Calculated properties

Q: What does r2SCAN+D3(BJ) give for Rb2GaScO4 in P2/m?
A: The m_e* is 0.37 m0.

As measured, unstrained Ni3Mn (Pm-3m) has a volume of 11.60 Å³/atom (diffraction).
Q: What does HSE06 give for Cu3Au-type Ni₃Mn (-1% [001] uniaxial strain)?
A: The average volume per atom is 11.6 Å³ per atom.

Q: What does r2SCAN+D3(BJ) give for Sn₄HfS₆Se₄ in P3m1 (biaxially strained by -1.5% in the (0001) plane)?
A: The average volume per atom is 23.6 Å³ per atom.

Task: estimate the WC result for Cd₂Ge₂P₃As in C2.
Answer: m_e* 0.05 m0

Q: What does PET-OMat-S (machine-learned potential) give for YAgMgCa in F-43m (+2.4% [110] uniaxial strain)?
A: The average volume per atom is 26.7 Å³ per atom.

Experiment gives AlGa2N3 (alloy, P63mc) a band gap of 4.09 eV (film, photoluminescence peak).
Q: What does TASK give for AlGa₂N₃ in I-4m2?
A: The theoretical bandgap is 3.60 eV.

Q: What does r2SCAN give for Ni₂Fe₃Ta in Fmm2?
A: The theoretical bandgap is 0.00 eV.

Q: What does PBEsol give for MgSr₂BaO in P4/mmm?
A: The average volume per atom is 30.3 Å³ per atom.